Computed values

V2OsC [P63/mmc], neutral C vacancy, C-rich | r²SCAN | formation energy 2.14 eV
iron indium silicide (Fe64InSi63) [Pm-3m, #221] | r²SCAN | net magnetic moment 0.00 μB per atom
zirconium thallium carbide MAX phase(0001) | the study of adsorption in HSE06+D4 (starting from r2SCAN's structures) | adsorption energy of H by HSE06+D4 -1.69 eV
Mo5As4 [I4/m], (110) surface | the study of adsorption in HSE06 (starting from r2SCAN's structures) | adsorption energy of H by HSE06 -0.097 eV
niobium copper silicide (Nb5Cu4Si4) [I4/m, #87], temperature: 1600 | PET-MAD, by classical dynamics | mean linear thermal expansion from 300 K to 1600 K in dynamics under a universal potential 9.8 10⁻⁶/K
barium aluminum silicide (Ba4Al3Si5) [P-6m2, #187] | r2SCAN+rVV10 | volume 27.0 Å³ per atom
Ag2In2SSe3 [C2, #5] | a fit to the RPA's screening (on r2SCAN's bands) | inverse range of the screening 1.19 Å⁻¹
Hf4N5 [I4/m] | r²SCAN | surface energy of the lowest termination of the easiest face at the N-rich limit 1.40 J/m² | work function of the lowest termination of the easiest face at the N-rich limit 2.75 eV
BHf3N2 [Immm, #71], dilute Tc solute | r²SCAN | heat of solution of Tc 2.64 eV | heat of solution of Tc at saturation 3.41 eV | change of volume by one atom of Tc -3.8 Å³
MgMoTeO6 [P21212] | a hybrid's calculation of manganese's light (HSE06 ΔSCF on r2SCAN+U's structure, scaled to measurement) | energy of Mn²⁺'s emission 1.887 eV
chalcopyrite silver aluminium telluride, V_Ag^×, silver-rich environment | r²SCAN | formation energy 0.67 eV
MoAl2 [Cmcm] | r²SCAN | bulk modulus 157 GPa
strontium copper iron oxide (Sr7Cu16FeO24) [Cm, #8] | r2SCAN+U | shear modulus 48 GPa | Young's modulus 124 GPa
Ga24Ge5HfO48 [P2/m, #10] | r2SCANh | calculated band gap 4.12 eV
scandium indium sulfide (ScInS3) [I41/amd, #141] | G0W0 with spin-orbit coupling | calculated band gap 2.84 eV
tantalum vanadium boride (Ta44VB90) [C2/m, #12] | r²SCAN (remark: the magnetic order is undecided) | largest atomic moment 1.16 μB | magnetisation 0.01 T | size of the spin polarisation at Fermi level 2 %
Ag2GeMgTe4 [I-4, #82] | HSE | calculated band gap 1.12 eV
Sc7In3N2 [I4/mmm] | r²SCAN | density 4.89 g/cm³ | energy above competing phases 62 meV/atom | cohesive energy 4.84 eV/atom | states at Fermi level 0.18 per eV per atom
CrTiVTe4 [Cm] | r²SCAN | volume 25.4 Å³ per atom
strontium hafnium sulfide (Sr2HfS4) [Pbam, #55] | HSE | calculated least direct gap 2.44 eV | calculated band gap with spin-orbit coupling 2.43 eV | density 4.58 g/cm³ | energy above competing phases 13 meV/atom
Hf6FeGa2 intermetallic [P-62m, #189], O_i | r²SCAN | binding energy of one added O atom 4.91 eV | volume that one added O atom takes up 7.9 Å³ | change of the cell's net moment with one O atom added 0.06 μB
silver(I) molybdate [Fd-3m, #227] | r2SCAN+rVV10 | formation energy -1.33 eV per atom [measured: formation enthalpy = -200.4 kcal/mol, or -1.241 eV/atom]
AsO3Pr(11-1) [P21/m, #11] | r2SCAN+rVV10 (remark: 4f levels left out) | semilocal electron affinity 2.63 eV | semilocal ionisation energy 5.78 eV
Bi2O2S [Pnnm], (021) surface | r²SCAN | surface energy 0.47 J/m²